First-principles data

Within BEEF-vdW, ordered W0.5Mo0.5Ge0.25Si1.75 (space group P4mm) is found to have a mean atomic volume of 14 Å³/atom. Within rVV10, SnTi2Se6 (space group R-3) is found to have a mean atomic volume of 24 Å³/atom. Within hybrid DFT (HSE06), MgCrTeO6 (space group P312) is found to have a mean atomic volume of 11 Å³/atom. Sr3PtO4 (space group I4/mmm) was studied in MACE-MPA-0 (machine-learned potential), where its mean atomic volume equals 16 Å³/atom. Within DFT (LDA), Y2Fe2CSi2 (space group C2/m) (P = 1.5 GPa) is found to have a mean atomic volume of 14 Å³/atom. Within DFT (PBEsol), Ga2PN (space group P3m1) is found to have a mean atomic volume of 16 Å³/atom. Rb2Na2TiTe4 (space group C222) was studied in DFT (LDA), where its mean atomic volume equals 37 Å³/atom. AlB2-type TaB2 was studied in PET-OMAD-S (machine-learned potential), where its mean atomic volume equals 9 Å³/atom. Experiment gives it a volume of 8.93 Å³/atom (diffraction). Within DFT (LDA), ZrGe (space group Cmcm) is found to have a mean atomic volume of 18 Å³/atom. Within optB88-vdW, Ni2PdS4 (space group Cmmm) (at 3 GPa) is found to have a mean atomic volume of 15 Å³/atom. Pb4STe3 (space group C2/m) was studied in DFT (r2SCAN), where its mean atomic volume equals 33 Å³/atom. Within DFT (PBEsol), Ca2Pt5AuAl4 (space group Cmmm) is found to have a mean atomic volume of 18 Å³/atom. Within DFT (PBEsol), Cs2GeP2 (space group Ibam) (-3.6% equibiaxial strain in (100)) is found to have a mean atomic volume of 32 Å³/atom. Within DFT (r2SCAN), Cs2PdTe2 (space group Immm) is found to have a mean atomic volume of 39 Å³/atom. NaAlHf2O6 (space group R3) was studied in DFT (PBEsol), where its mean atomic volume equals 11 Å³/atom. Within DFT (PBEsol), In2BiSb (space group P-4m2) is found to have a mean atomic volume of 36 Å³/atom. Hf6Al3CN2 (space group C2/m) was studied in PET-OMat-S (machine-learned potential), where its mean atomic volume equals 16 Å³/atom. Within rev-vdW-DF2, K2PbSb2 (space group Ibam) is found to have a mean atomic volume of 42 Å³/atom. LaLuS2F2 (space group C2/m) was studied in DFT (PBEsol), where its mean atomic volume equals 17 Å³/atom. VMo3 (space group Fm-3m) was studied in DFT (PBEsol), where its mean atomic volume equals 15 Å³/atom. HfS (space group I41md) (-3% equibiaxial strain in (001)) was studied in MACE-MPA-0+D3(BJ) (machine-learned potential), where its mean atomic volume equals 16 Å³/atom. Within DFT (PBEsol), Cd2AlPO2 (space group Cmc21) is found to have a mean atomic volume of 17 Å³/atom. Within r²SCAN+D3(BJ)-ATM, WRuAl2 (space group Ama2) is found to have a mean atomic volume of 14 Å³/atom. MgCdVO4 (space group Cm) was studied in HSE12, where its mean atomic volume equals 12 Å³/atom. ordered Cd0.6Hg0.4Se0.4Te0.6 (space group R3m) was studied in DFT (PBEsol), where its mean atomic volume equals 32 Å³/atom. Within PET-OMAD-S (machine-learned potential), ordered ZnS0.75Te0.25 (space group R3m) is found to have a mean atomic volume of 21 Å³/atom. CsYMgSe3 (space group Cmcm) was studied in DFT (r2SCAN), where its mean atomic volume equals 32 Å³/atom. Within PET-OMAD-S (machine-learned potential), ZrNb3Al2C2 (space group P3m1) is found to have a mean atomic volume of 15 Å³/atom. Within SevenNet-0 (machine-learned potential), kesterite BeCu2SnSe4 is found to have a mean atomic volume of 22 Å³/atom. Within TM, zincblende MnTe (remark: not the ground state) is found to have a mean atomic volume of 31 Å³/atom. As measured, MnTe (P63/mmc) has a volume of 25.70 Å³/atom (300 K, diffraction). Within mBEEF, Co2NiAl (space group P4/mmm) (-2% strain applied along the [110] axis) is found to have a mean atomic volume of 11 Å³/atom. face-centered cubic Au (+0.75% strain applied along the [111] axis) was studied in DFT (PBEsol), where its mean atomic volume equals 17 Å³/atom. Measurements on unstrained Au (Fm-3m) find a volume of 16.96 Å³/atom (diffraction).